DFT results

Formula; Symmetry; System; experimental value; Method; Result
Hf2NbN3; #194; -; -; DFT-r2SCAN; E_form -1.65 eV/atom
RbLuO2; R-3m; -; -; DFT-r2SCAN; E_form -2.95 eV/atom
CuScSe2; P3m1; -; -; HSE06+D3; volume 20.1 Å³ per atom
hafnium ditelluride; #186; -; -; r²SCAN+D4; "ρ 7.50 g/cc; energy relative to competing phases 5 meV/atom; DOS at the Fermi level 0.10 per eV per atom"
BaLa2In3; #123; -; -; DFT-PBE; net magnetization 0.00 μ_B/atom
NV⁻ in diamond (ε = (−0.8, −0.8, −0.4)%); -; -; -; our DFT code (r²SCAN); "ZPL position 2.099 eV; Huang-Rhys coupling constant S 2.68; radiative time constant τR 21.1 ns; Stark-shift dipole moment in the z direction 2.69 D"
LaCu5Sb; #11; -; -; the learned potential PET-MAD, at its own relaxed structure and not DFT's; "mean atomic volume of the MLFF-optimized structure 17.42 Å³ per atom; ML-potential energy of formation for structures optimised with the same potential -0.292 eV/atom; machine-learned force field energy above the hull of competing phases at MLFF-optimised geometries 139 meV/atom"
NaRh2ZnSb; I4/mmm; -; -; r²SCAN+rVV10; E_form -0.44 eV/atom
Au/Pd(100) system at a strain of +2%, a growth temperature of 300 K and a deposition flux of 0.01 monolayers/s; -; -; -; VASP (PBE); "intralayer diffusion barrier 0.644 eV; downward interlayer diffusion barrier 0.518 eV; log10(island count per cm2) 12.88; fraction of the seed layer still exposed at 1 ML 3.80 %; fraction of atoms incorporated into the seed layer by exchange 0.1 %"
BaLa2Al2Ge2; #44; -; -; DFT-r2SCAN; net magnetization 0.00 μ_B/atom
rock-salt AgBr; Fm-3m; -; -; an optimally tuned hybrid (PBE-based, with a spin-orbit correction); calculated energy difference ΔEg between the smallest direct and fundamental band gaps using the optimally tuned (OT) hybrid 1.60 eV
GaAs containing 1×10¹⁶ silicon atoms/cm³ at a strain of −0.4%; -; -; -; VASP (r²SCAN); "impurity binding energy 24.7 meV; √⟨r²⟩ 3.90 nm; dopant freeze-out temperature 79.1 K"
Li2PbZnO4; I-42m; -; -; DFT-HSE06; calculated minimum direct band gap 2.25 eV
Zr2Al3; #43; He at an interstitial site; -; DFT-r2SCAN; "He binding energy (one added atom) -2.74 eV; volume change on inserting one He atom 5.5 Å³; Δμ_tot of the cell upon incorporation of a single He atom 0.00 Bohr magnetons"
NC|Si1Ge2Si1|F at +2% strain with 25×10¹² electrons per cm²; -; -; -; Quantum ESPRESSO (PBE, charged gate); "bandgap Stark shift -22 meV; applied gate bias -0.810 V; capacitive effective thickness 1.80 nm"
SiO2: α-quartz with 1 B added, and 1 O and 1 Si removed, in charge state −1, structure 8ff038; -; -; -; our DFT code (PBEsol); total energy change from the initial state -4.10 eV
Ca2PCl; #141; -; -; r²SCAN+rVV10; volume 24.6 Å³ per atom
BaSr2Pt3; Cmcm; -; -; r²SCAN+rVV10; volume 26.9 Å³ per atom
ThAsSe; #129; -; -; DFT-r2SCAN; volume 24.4 Å³ per atom
sodium chlorate; #198; -; -; DFT-r2SCAN; "EST(h⁺) 1.08 eV; hole polaron level above the VBM 2.63 eV"
LuSF; #129; -; -; DFT-r2SCAN; calculated minimum direct band gap 1.81 eV
IrB3S3; #8; -; -; DFT-r2SCAN; E_form -0.37 eV/atom
Li3LaI6; C2/m; -; -; r²SCAN+rVV10; volume 34.8 Å³ per atom
La2ThN3 (01-12); #164; -; -; DFT-PBE; work function φ 1.60 eV
lithium imide; #62; -; -; r²SCAN+rVV10; volume 8.1 Å³ per atom
ErMn2Ge2; #139; -; -; DFT-r2SCAN; volume 17.8 Å³ per atom
Ti5Si2C4; #164; no spin; -; DFT-r2SCAN; E_form -0.74 eV/atom
barium monosilicide; #62; -; BaSi (Cmcm): formation enthalpy -100.2 kJ/mol (powder, Knudsen effusion vapour pressures); DFT-r2SCAN; E_form -0.52 eV/atom
ordered Cs0.5Li0.5Cl; #129; -; -; DFT-r2SCAN; electronic part of the relative permittivity at the r²SCAN level 2.53
spinel zinc thioaluminate; -; H at an interstitial site; -; r²SCAN+rVV10, against HSE06's band edges; "donor level of interstitial hydrogen below the conduction-band minimum 1.14 eV; EA − EV 2.28 eV; trap depth of the deepest defect level, relative to the nearest band edge 1.14 eV"
ZrBe2; P6/mmm; -; density 4.429 g/cm³ (X-ray density); DFT-PBEsol; "ρ 4.54 g/cc; DOS at the Fermi level 0.62 per eV per atom"
YPd2Ge2; I4/mmm; (103) surface; -; PET-MAD; machine learning force field (MLFF) energy of nondissociative H2 adsorption at MLFF-relaxed geometries -0.17 eV